[PBE] V3Os3GeSi2 (Ima2): largest spin moment on one atom = 1.160 μB
[PBE+U] monoclinic V2Se2O11 (C2/c, no. 15): largest spin moment on one atom = 0.000 μB
[r2SCAN] rhombohedral EuPbS2 (R-3m, no. 166): largest spin moment on one atom = 6.531 μB
[r2SCAN] monoclinic ScVO2F2 (C2/c, no. 15): largest spin moment on one atom = 1.880 μB
[revPBE] orthorhombic MnGeO4 (Cmmm, no. 65) (remark: not the ground state): largest spin moment on one atom = 2.733 μB
[PBE] Sc4Rh3Pd6Ni3 (P-6m2): largest spin moment on one atom = 0.000 μB
[PBE] ilmenite nickel titanium trioxide: largest spin moment on one atom = 1.527 μB [experiment: ordered moment 2.25 μB (ilmenite, for Ni)]
[RPBE] tetragonal La2ScTiO6 (P4/mmm, no. 123), P = 2 GPa (remark: doubtful): largest spin moment on one atom = 0.315 μB
[PBEsol] BaLaCo2O6 (P4/mmm), -1% biaxial strain in the (001) plane (remark: doubtful): largest spin moment on one atom = 1.700 μB
[PBE] KCr3O8 (C2/m), +1% uniaxial strain along [001]: largest spin moment on one atom = 2.660 μB
[HSE06] trigonal Cd2FeClBr5 (P3m1, no. 156): largest spin moment on one atom = 3.692 μB
[PBE] BiNiO3 (R3c), +4.5% biaxial strain in the (11-20) plane, other dimensions held: largest spin moment on one atom = 0.677 μB, energy relative to the unstrained cell = 32.42 meV/atom, mean in-plane stress, positive in tension = 9.084 GPa [experiment: unstrained BiNiO3 (P-1): ordered moment 1.76 μB (for Ni, 5 K, neutron powder diffraction)]